{"formula": "Hf3AsN", "sg": "Cmcm", "xc": "r²SCAN", "formation enthalpy [eV per atom]": -1.33}
{"formula": "CsCuZrSe3", "sg": "Cmcm, no. 63", "case": "temperature: 300, doping: 20", "xc": "r²SCAN", "p-type Nv*K* at 300 K and a carrier density of 10²⁰ cm⁻³": 1.9, "p-type PF_max (300 K, τ = 10 fs) [μW/(cm K²)]": 6.7, "maximum p-type power factor along the best axis at 300 K (τ = 10 fs) [μW/(cm K²)]": 14.5, "p-type power factor anisotropy at 300 K (best-axis peak over worst-axis value at the same doping)": 224.0}
{"formula": "Sc5Zr5Ga6", "sg": "Cm, no. 8", "xc": "r²SCAN", "theoretical energy band gap [eV]": 0.00}
{"formula": "MgGeBr4", "sg": "R-3m, no. 166", "xc": "r2SCAN+rVV10", "net spin moment [μB per atom]": 0.00}
{"formula": "titanium tritelluride", "sg": "P21/m, no. 11", "xc": "vdW-DF3-opt2", "formation enthalpy [eV per atom]": -0.51}
{"formula": "PbMo2O5(SeO3)2", "sg": "P-1, no. 2", "xc": "HSE06", "theoretical energy band gap [eV]": 3.69}
{"formula": "GaTi4N3", "sg": "P63/mmc, no. 194", "xc": "r2SCAN, harmonic", "lowest Γ-point optical phonon frequency (r2SCAN, negative if imaginary) [cm-1]": 69, "highest optical phonon frequency at the Gamma point calculated with r2SCAN without LO/TO splitting [cm-1]": 605, "lowest cell-doubling phonon frequency (r2SCAN, negative if imaginary) [cm-1]": 38, "largest-magnitude imaginary frequency in the r2SCAN phonon spectrum (shown as negative, 0 if none) [cm-1]": 0, "maximum phonon wavenumber at the r2SCAN level [cm-1]": 626, "average phonon frequency ⟨ω⟩ calculated with r2SCAN [cm-1]": 369}
{"formula": "TeSeO4", "sg": "Ima2, no. 46", "xc": "r²SCAN", "self-trapping energy of the hole polaron [eV]": 0.54, "separation between the STH level and the top of the valence band [eV]": 1.41}
{"formula": "RhTi15S32", "sg": "R3m, no. 160", "xc": "r²SCAN", "net spin moment [μB per atom]": 0.00}
{"formula": "chalcopyrite silver aluminum sulfide", "xc": "HSE06", "atomic volume [Å³ per atom]": 21.4, "measured": "volume 20.80 Å³/atom (diffraction)"}
{"formula": "Hf2TaAlC2", "sg": "P63/mmc, no. 194", "xc": "r²SCAN", "net spin moment [μB per atom]": 0.00}
{"formula": "La3AlO6", "sg": "Cmc21, no. 36", "xc": "G0W0@r2SCAN", "theoretical Eg^G₀W₀ [eV]": 6.87}
{"formula": "Al2SbAs", "sg": "P-4m2, no. 115", "xc": "HSE06", "theoretical energy band gap [eV]": 1.34}
{"formula": "Gd2Sb(110)", "sg": "I4/mmm, no. 139", "xc": "r2SCAN+rVV10", "surface energy σ [J m-2]": 1.00}
{"formula": "CdGaAsS", "sg": "Pca21", "case": "(010) surface", "xc": "r2SCAN+rVV10", "E_vac − E_VBM (semilocal DFT) [eV]": 5.31, "depth of the conduction band minimum below the vacuum level in semilocal DFT [eV]": 4.03}
{"formula": "Na2CdGe2Se6", "sg": "Cc", "xc": "HSE06+D3", "theoretical energy band gap [eV]": 2.45}
{"formula": "Tl2SnSeS2", "sg": "C2/m, no. 12", "xc": "r²SCAN", "formation enthalpy [eV per atom]": -0.50}
{"formula": "zirconium germanate", "sg": "I41/a, no. 88", "xc": "r²SCAN", "atomic volume [Å³ per atom]": 10.5, "measured": "volume 10.41 Å³/atom (diffraction)"}
{"formula": "BaAu2SiSe4", "sg": "C2221, no. 20", "xc": "r2SCANh", "formation enthalpy [eV per atom]": -0.91}
{"formula": "Y3Mg2Pd3", "sg": "Cmcm", "case": "(133) surface", "xc": "r²SCAN", "electron work function [eV]": 3.52}
{"formula": "K2TiSi3O9", "sg": "R3, no. 146", "xc": "DD-r2SCANH", "theoretical energy band gap [eV]": 7.52}
{"formula": "Y8CrNi8Bi7", "sg": "F-43m, no. 216", "xc": "r²SCAN", "theoretical energy band gap [eV]": 0.00}
{"formula": "Zn2SiSe4", "sg": "I-42m, no. 121", "xc": "r²SCAN", "modulus of elasticity in shear [GPa]": 25, "Young's modulus [GPa]": 62}
{"formula": "samarium phosphate", "sg": "P21/c, no. 14", "xc": "r²SCAN", "crystallographic density Dx [g/cc]": 5.72, "energy relative to the most stable decomposition products [meV atom⁻¹]": -158}
{"formula": "Eu3PbO", "sg": "Pm-3m", "case": "(100) surface", "xc": "r²SCAN", "surface energy σ [J m-2]": 0.78}
{"formula": "Al5Ge(010)", "sg": "Cmmm, no. 65", "xc": "PBEsol", "electron work function [eV]": 4.34}
{"formula": "Heusler Au2ZrIn(211)", "xc": "PBEsol", "electron work function [eV]": 4.18}
{"formula": "Al2SnTe", "sg": "I-42d, no. 122", "xc": "r²SCAN", "crystallographic density Dx [g/cc]": 4.11, "energy relative to the most stable decomposition products [meV atom⁻¹]": 78, "cohesion energy [eV per atom]": 3.34}
{"formula": "LiErW2O8", "sg": "P2/c", "case": "(100) surface", "xc": "r²SCAN", "surface energy σ [J m-2]": 0.48}
{"formula": "ZnGa2GeN4", "sg": "I-42m, no. 121", "xc": "r²SCAN", "crystal elongation from the Wulff construction": 1.01, "equilibrium crystal shape (ECS) flatness": 1, "fraction of the Wulff shape covered by the predominant {hkl} family [%]": 64, "mean specific surface energy of the Wulff polyhedron [J m-2]": 2.02, "formation energy E_f of 5 nm NPs [eV per atom]": -0.300, "Wulff crystal sphericity": 0.91}
{"formula": "gallium vanadate", "sg": "I-4, no. 82", "xc": "HSE06", "theoretical smallest direct gap [eV]": 5.25}
{"formula": "La36CrMo5O72", "sg": "P-1, no. 2", "xc": "r²SCAN", "crystallographic density Dx [g/cc]": 6.11, "energy relative to the most stable decomposition products [meV atom⁻¹]": 29, "cohesion energy [eV per atom]": 6.72}